Computed values

| formula | symmetry | system | functional | remark | result | measured |
|---|---|---|---|---|---|---|
| MgHgSi2As4 | I-4 | - | GGA-PBEsol | - | calculated minimum direct energy gap 0.696 eV | - |
| Sn2Ge4SeTe5 | P3m1 | - | r²SCAN | - | orientationally averaged effective hole mass (harmonic average) 0.531 m_0; G_VRH 20.89 GPa; E_Hill 50.98 GPa; C11 84.04 GPa; C12 19.33 GPa | - |
| BaBTe3 | P1 | - | AM05 | - | calculated minimum direct energy gap 0.854 eV | - |
| Sn5Se4Te | R-3m | on the lattice of Pb5Se4Te | HISS | - | calculated minimum direct energy gap 0.170 eV | unstrained SnSe0.8Te0.2 (alloy, Pnma): optical gap = 0.6 eV (298 K, Te content approximately 20%, near solubility limit) |
| CdAt2 | R-3m | - | r2SCAN+D3(BJ) | - | lowest ω_opt(Γ) (< 0 if imaginary) 38.35 cm⁻¹ | - |
| LiRhS2 | P-3m1 | - | PET-OMAD-S (machine-learned potential) | - | lowest ω_opt(Γ) (< 0 if imaginary) 186.6 cm⁻¹ | - |
| SrNi2In2 | I4/mmm | - | HSE | - | lowest ω_opt(Γ) (< 0 if imaginary) 90.28 cm⁻¹ | - |
| In5P2As2Sb | Cm | -0.8% [100] uniaxial strain | GFN1-xTB (tight binding) | - | elastic strain energy 0.306 meV per atom; tension-positive uniaxial stress -0.432 GPa | - |
| CsInBr3 | Imm2 | - | SG4 | - | average ε∞ 2.954; directionally averaged long-wavelength refractive index 1.719 | - |
| GaBNAs | P-6m2 | - | PBEsol on HSE06 bands + spin-orbit coupling | - | basal-plane μp at room temperature 1039 cm²/(V s); c-axis hole mobility at room temperature 97.88 cm²/(V s); ⟨μh⟩ in the strained plane (300 K) 1039 cm²/(V s); μh,⊥ (⊥ to strained plane, T = 300 K) 97.88 cm²/(V s) | - |
| Ti2PdAl8 | P4/mmm | - | GGA-PBEsol | without LO-TO splitting | ω_max(Γ) 351 cm⁻¹ | - |
| Co2Si | Fm-3m | +2% isotropic strain within the (001) plane | HSE | - | atomic volume 12.1 Å³ per atom | unstrained Co2Si (Pnma): volume = 10.89 Å³/atom (diffraction) |
| W2CrSi2C5 | P3m1 | on the lattice of W2HfSi2C5 | SevenNet-l3i5 (machine-learned potential) | without LO-TO splitting | ω_max(Γ) 896 cm⁻¹ | - |
| Cd2Si2PAs3 | C2 | - | r2SCAN+SOC | - | atomic volume 23.2 Å³ per atom | - |
| Ca2PdAu | Fm-3m | - | HSE12s | - | density of states within about 0.2 eV of the Fermi energy 0.326 states/eV per atom; ⟨vF⟩ 9.134 10⁵ m/s | - |
| ZnAl4Si | I4_1/amd | - | HSE | doubtful: it includes the strain energy of another functional's geometry | formation enthalpy 0.15 eV/atom | - |
| Rb2NaLiS2 | P-4m2 | - | GGA-PBEsol | - | atomic volume 25.2 Å³ per atom | - |
| D022 NbPd3 | I4/mmm | shear strain of +5.4% between the [110] and [001] directions | WC | - | density of states within about 0.2 eV of the Fermi energy 0.475 states/eV per atom; ⟨vF⟩ 4.562 10⁵ m/s; elastic strain energy 16.88 meV per atom; shear stress σs 6.703 GPa | - |
| TiV3C2N2 | I4/mmm | - | r²SCAN | - | formation enthalpy -1.05 eV/atom | - |
| W3Rh5 | Amm2 | - | HSE | - | calculated bandgap energy 0.00 eV | - |
| Ruddlesden-Popper K3Zn2F7 | - | - | MS0 | - | atomic volume 14.7 Å³ per atom | volume = 14.60 Å³/atom (diffraction) |
| Ba3Ga2O6 | I4/mmm | - | SevenNet-0 (machine-learned potential) | - | formation enthalpy -2.33 eV/atom | - |
| Rb2CrH5 | P4/mmm | - | GGA-PBEsol | not the ground state | G_VRH 14.30 GPa; E_Hill 34.85 GPa; C11 40.86 GPa; C12 4.20 GPa; C13 9.65 GPa; C33 63.12 GPa | - |
| W3Te4 | P6_3/m | - | r²SCAN | without LO-TO splitting | ω_max(Γ) 206 cm⁻¹ | - |
| CsGaPH | P3m1 | - | rMS-RPBEl | - | orientationally averaged effective hole mass (harmonic average) 0.695 m_0 | - |
| Hf3WCN3 | Amm2 | - | MACE-MPA-0 (machine-learned potential) | - | atomic volume 11.4 Å³ per atom | - |
| Co2NiAl | P4/mmm | -1% [110] uniaxial strain | HSE | - | net magnetic moment μ 0.85 μ_B/atom | - |
| CsNa2Au3Br6 | C2/m | - | GGA-PBEsol | - | Debye temperature from elastic constants 62.22 K | - |
| half-Heusler HfRhBi | - | - | RPA@r2SCAN | - | formation enthalpy -0.72 eV/atom | - |
| YCuAl5 | P4/mmm | - | HSE | - | lowest ω_opt(Γ) (< 0 if imaginary) 135.2 cm⁻¹ | - |
| L10 FePt | - | at 6 GPa | GGA-PBEsol | - | calculated bandgap energy 0.00 eV | - |
| CaPtAs | P-6m2 | - | HSEsol | doubtful | ⟨vF⟩ 7.863 10⁵ m/s | - |